Task: estimate the HSE12s result for tetragonal LaRuCuB2 in I-4m2.
Answer: theoretical band gap 0.00 eV

Q: What does revTPSS give for tetragonal CoRhPt4Al6 in I4/mmm (remark: doubtful: it includes the strain energy of another functional's geometry)?
A: The ΔH_f is -0.88 eV per atom.

Task: estimate the LAK result for vacancy-ordered double perovskite cesium hexabromozirconate.
Answer: atomic volume 36.3 A^3/atom

Task: estimate the PBEsol result for tetragonal Ta3Mo2Rh in P4/mmm.
Answer: mean density of states in a window of roughly ±0.4 eV centred on E_F 0.650 states/eV per atom

Q: What does optB86b-vdW give for BiGaWO6 in P312?
A: The effective mass of electrons is 0.69 m_0.

Task: estimate the r²SCAN+D3(BJ) result for Pt2RhCu3 in P4/mmm.
Answer: mean density of states in a window of roughly ±0.2 eV centred on E_F 0.886 states/eV per atom, spin polarization ratio near the Fermi energy -42.16 % and largest atomic spin magnetic moment 0.908 Bohr magnetons

Q: What does PBEsol give for La2AsTe in R3m?
A: The directionally averaged resistivity–mean free path product is 24.20 10⁻¹⁶ Ω m², the in-plane ρ_0 × λ (⊥ c) is 18.40 10⁻¹⁶ Ω m², the c-axis resistivity–mean free path product is 65.62 10⁻¹⁶ Ω m², the ν (Hill average) is 0.283, the polycrystalline longitudinal sound velocity is 4.069 km s⁻¹ and the S-wave velocity of the polycrystalline material is 2.238 km s⁻¹.

Q: What does PET-OMat-S (machine-learned potential) give for tetragonal MgZnPb2As4 in I-4 (+2.4% [100] uniaxial strain) (remark: without LO-TO splitting)?
A: The highest phonon wavenumber at q = 0 (without LO–TO splitting) is 278 1/cm.

Q: What does PBEsol give for Y2OS2 in Ibam (remark: doubtful)?
A: The mean high-frequency relative permittivity is 6.596 and the zero-frequency electronic refractive index (directional average) is 2.568.

Task: estimate the HSE06 result for trigonal ZrGeC2 in P3m1.
Answer: theoretical band gap 1.96 eV

Task: estimate the r²SCAN+SOC result for trigonal CsScCdBr6 in P312.
Answer: atomic volume 39.2 A^3/atom

Task: estimate the PET-OMAD-S (machine-learned potential) result for rhombohedral Sc5C in R-3m (remark: without LO-TO splitting).
Answer: highest phonon wavenumber at q = 0 (without LO–TO splitting) 474 1/cm

Task: estimate the HSEsol result for tetragonal BaSrCuO2Se in I4/mmm (biaxial ε_∥ = +1.5%, (001) plane).
Answer: atomic volume 18.7 A^3/atom

Q: What does r2SCAN give for rhombohedral Li4RaSb2 in R-3m (biaxial ε_∥ = -0.5%, (0001) plane)?
A: The atomic volume is 25.6 A^3/atom.

Task: estimate the r2SCAN result for B27 titanium monosilicide (biaxial ε_∥ = +1.6%, (100) plane).
Answer: mean density of states in a window of roughly ±0.2 eV centred on E_F 0.286 states/eV per atom, strain energy 7.069 meV atom⁻¹ and direction-averaged in-plane stress σ_ip (positive for tension) 4.665 GPa

Task: estimate the HSE06 result for cubic Lu6Al2O in Fm-3m (remark: without LO-TO splitting).
Answer: highest phonon wavenumber at q = 0 (without LO–TO splitting) 335 1/cm

Task: estimate the SevenNet-l3i5 (machine-learned potential) result for tetragonal BaPt2Sn2 in I4/mmm.
Answer: ΔH_f -0.77 eV per atom

Task: estimate the PET-OMat-S (machine-learned potential) result for monoclinic Cd2SnSe3S in Cm.
Answer: atomic volume 30.3 A^3/atom

Q: What does PET-OMAD-S (machine-learned potential) give for rhombohedral BaIn2P2 in R-3m?
A: The second-order elastic constant C44 is 29.39 GPa, the ν (Hill average) is 0.253, the polycrystalline longitudinal sound velocity is 4.142 km s⁻¹, the S-wave velocity of the polycrystalline material is 2.381 km s⁻¹ and the θ_D^el is 261.3 K.

Task: estimate the HSE06 result for tetragonal TiRuRh2 in P4/mmm.
Answer: θ_D^el 494.3 K

Task: estimate the HISS result for tetragonal Al4AsO3 in I4/mmm.
Answer: mean density of states in a window of roughly ±0.2 eV centred on E_F 0.227 states/eV per atom

Q: What does r2SCAN give for Mo2Co5Pt in Amm2?
A: The average nearest-neighbor distance around Pt (CN = 12) is 2.599 Å.

Task: estimate the MACE-MPA-0 (machine-learned potential) result for hcp elemental cadmium (-2.25% strain along the [11-20] axis, no transverse cell relaxation).
Answer: strain energy 2.991 meV atom⁻¹ and applied uniaxial stress (σ > 0 for tension) -1.964 GPa

Task: estimate the PBEsol result for CaPtSi3 in I4mm.
Answer: atomic volume 17.4 A^3/atom

Task: estimate the PBEsol result for orthorhombic TaMoAu2 in Cmmm.
Answer: atomic volume 16.4 A^3/atom

Task: estimate the rVV10 result for Y2AlInI8 in P-1 (remark: without LO-TO splitting).
Answer: highest phonon wavenumber at q = 0 (without LO–TO splitting) 176 1/cm

Task: estimate the EAM (force field) result for orthorhombic Co4Pt in Immm.
Answer: atomic volume 11.8 A^3/atom

Q: What does PBEsol give for orthorhombic Li5NI2 in Immm?
A: The atomic volume is 19.7 A^3/atom.

Task: estimate the HSE06 result for tetragonal RbK2H2F in I4/mmm (biaxial ε_∥ = +0.75%, (001) plane).
Answer: theoretical direct gap E_g,dir 4.933 eV

Q: What does HSE06 give for cubic La6AlInC2 in Fm-3m?
A: The atomic volume is 28.8 A^3/atom.

Q: What does MACE-MPA-0 (machine-learned potential) give for hexagonal ZrPt6Si4 in P-6m2?
A: The bulk modulus B_0 is 193 GPa.

Q: What does HSE06 give for chalcopyrite silver thioaluminate (biaxial ε_∥ = +2.4%, (001) plane)?
A: The atomic volume is 21.6 A^3/atom.
In experiments on unstrained AgAlS2 (I-42d), the volume is 20.80 Å³/atom (diffraction).